Computed values

CuInHfS4 (P4122) by DFT-r2SCAN → high-frequency dielectric constant ε_∞ (r2SCAN) 9.23
LiTiIO6 (R-3) by r2SCAN+rVV10 → V/N 12 Å3/atom
MoAlB MAB phase (Cmcm), neutral Al vacancy by r2SCAN with the RPA's correction → formation energy of a neutral Al vacancy including the random phase approximation correction 1.18 eV
Hf2Mo3N6 (P63/mcm) by DFT-r2SCAN → calculated bandgap 0.0 eV
L21 Fe2VSi by DFT-r2SCAN → V/N 11 Å3/atom; vs experiment: volume = 11.15 Å³/atom (diffraction)
intermetallic TiW2Al (Fm-3m) by DFT-r2SCAN → V/N 15 Å3/atom
Ti10GaSb6 (titanium gallium antimonide) (P-31m), (2-1-12) surface plane by DFT-r2SCAN → electron work function 4.0 eV
hafnium tritelluride (HfTe3) (P21/m), (10-3) surface plane by vdW-DF-cx (remark: perhaps lowered by a distortion) → surface energy 0.3 J/m²
MgZn2Be2Te5 (magnesium zinc beryllium telluride) (C2), carriers: holes by DFT-HSE06 → hole mass m_h along the lowest-mass direction with the HSE06 hybrid functional 0.44 m₀, largest principal hole effective mass (HSE06) 0.61 m₀, assured hole density-of-states effective mass (HSE06) 0.60 m₀, valence band complexity factor N_v*K* from HSE06 1.3, assured p-type complexity factor at the HSE06 level 1.3, minimum same-k energy spacing between the topmost valence band and the next near the valence band maximum in HSE06 0.03 eV
Hf (P6/mmm), (10-12) surface by DFT-r2SCAN → surface energy 2.2 J/m²
Fe4AlSi3 (iron aluminum silicide) (R3) by DFT-r2SCAN → calculated bandgap 0.0 eV
CuGa2AsS2 (I-4m2) by DFT-r2SCAN → density 4.74 g/cm^3, decomposition energy (negative if stable) 39 meV/atom, cohesive energy of the solid 3.63 eV per atom
NaGdBr4 (sodium gadolinium bromide) (P2/c) by DFT-HSE06 → calculated lowest direct bandgap 5.23 eV
intermetallic LiPt2Zn (Fm-3m), (331) surface plane by DFT-r2SCAN → electron work function 4.2 eV
ZnHfN2 (zinc hafnium nitride) (Pna21) by DFT-r2SCAN → bulk elastic modulus 152 GPa
Zr5PdSn3 (P63/mcm) by DFT-r2SCAN → V/N 22 Å3/atom
ilmenite-type CuVO3 (R-3) by DFT-r2SCAN → bulk elastic modulus 168 GPa
GdSc22CrTe12Se24 (Pmm2), (101) surface plane by r2SCAN+rVV10 → surface energy 0.6 J/m²
Sc3Ti3N5 (scandium titanium nitride) (C2/m), (101) surface plane by DFT-PBEsol → surface energy 1.5 J/m²
Cd(NH3)F2 (R3m) by r2SCAN+D4 → density 4.10 g/cm^3, decomposition energy (negative if stable) 62 meV/atom
EuCu8Cd3Ge4Te4Se12 (Pm) by r2SCAN+rVV10 → density 5.87 g/cm^3, decomposition energy (negative if stable) 42 meV/atom, cohesive energy of the solid 3.47 eV per atom
ScNiAs (scandium nickel arsenide) (F-43m) by r2SCANh → calculated lowest direct bandgap 1.74 eV, calculated E_g (with SOC) 0.88 eV, density 6.14 g/cm^3
intermetallic NiIr3Pt3Ag3 (R-3m) by DFT-r2SCAN → net magnetic moment μ 0.0 μB/atom
CsTa3Mo6Si18N36 (P-6m2) by DFT-r2SCAN → shear modulus 43 GPa, Young's modulus (Y) 109 GPa
Nb3SeS3 (P63/m) by r2SCAN+rVV10 → E_f -1.2 eV per atom
BeGa2SnAs4 (I-4), interstitial H by DFT-r2SCAN (remark: may include the filling of a band) → single-atom hydrogen binding energy in the host -1.75 eV
CsTa6Nb12C9O6 (P-31m) by DFT-r2SCAN → E_f -1.2 eV per atom
HfSe (hafnium selenide) (I41md) by r2SCAN+rVV10 → E_f -1.3 eV per atom
Ac2MgGeO6 (R-3), (10-14) surface by DFT-r2SCAN → surface energy 1.4 J/m²
Ti3SnO (titanium tin oxide) (Cmcm) by DFT-r2SCAN → bulk elastic modulus 146 GPa
Hf6HgZn2C4Bi (P21/m) by DFT-r2SCAN → calculated bandgap 0.0 eV
Tl2Cr3O12 (Pbcn) by r2SCAN+U → V/N 15 Å3/atom; vs experiment: volume = 14.35 Å³/atom (293 K, diffraction)